First-principles data

r2SCAN predicts that Al1 Dy1 Ga1 O6 Y1 in P1̄ has a volume of 11 Å³/atom.
r2SCAN gives N2 Na2 Ti1 in Ibam a volume of 15 Å³/atom.
r2SCAN+rVV10 predicts that Mo3 Nb3 Te8 in R3 has a volume of 26 Å³/atom.
rev-vdW-DF2 predicts that Pd1 Sb1 Se1 Ta6 in P4mm has a volume of 19 Å³/atom.
r2SCAN+rVV10 predicts that As2 Cs1 S3 in Imm2 has a volume of 32 Å³/atom.
r2SCAN predicts that Ca1 La2 O6 Zr1 in Ibca has a volume of 16 Å³/atom.
r2SCAN+U gives Al4 Cr3 Mn1 O12 in P1̄ a volume of 9 Å³/atom.
r2SCAN gives Li2Sm2Ge3 in Cmcm a volume of 20 Å³/atom. As measured, Li2Sm2Ge3 (Cmcm) has a volume of 19.75 Å³/atom (200 K, diffraction).
r2SCAN+rVV10 gives In3 P1 S3 in Pmn2₁ a volume of 26 Å³/atom.
r2SCAN+rVV10 predicts that In2SbAs in P212121 has a volume of 31 Å³/atom.
r2SCAN+rVV10 predicts that TlAsO2 in Pbcm has a volume of 19 Å³/atom.
PBEsol gives C6 Nb9 Sn4 in R3̄m a volume of 14 Å³/atom.
HSE06 gives Ga2 Se1 Si1 in I4̄2d a volume of 23 Å³/atom.
r2SCAN predicts that N9 Sc7 in P4/mmm has a volume of 12 Å³/atom.
r2SCAN predicts that Hf1 O12 Sc2 Sr1 Y2 in Cm has a volume of 12 Å³/atom.
r2SCAN predicts that Cr₂GeC MAX phase has a volume of 12 Å³/atom.
r2SCAN+rVV10 gives Li1 Mg1 Na1 Si1 Te4 in Pc a volume of 32 Å³/atom.
HSE06 predicts that Fe1 Li1 O2 in P6₃mc has a volume of 10 Å³/atom.
r2SCAN+rVV10 predicts that tetragonal perovskite KNbO₃ has a volume of 13 Å³/atom. When it is measured, the volume is 12.98 Å³/atom (diffraction).
r2SCAN+rVV10 gives ordered RuTe₀.₂₅Se₁.₇₅ in R3 a volume of 18 Å³/atom.
HSE06 predicts that Ir2 O3 in R3̄c (without spin polarization) has a volume of 11 Å³/atom.
r2SCAN predicts that S5 Sc6 Si1 in C2/m has a volume of 18 Å³/atom.
HSE06 gives Al1 Cr1 O12 Ta2 Ti2 in Cmmm a volume of 10 Å³/atom.
r2SCAN predicts that B4 Be2 Ir6 Na1 Sr2 in Fddd has a volume of 16 Å³/atom.